We ran PET-MAD-S 1.6 (machine-learned potential) on antiperovskite Sc₃InN ([111] axis strained uniaxially by -1%) and found that its volume is 18 Å³/atom. When unstrained Sc3InN (Pm-3m) is measured, the volume is 17.60 Å³/atom (diffraction).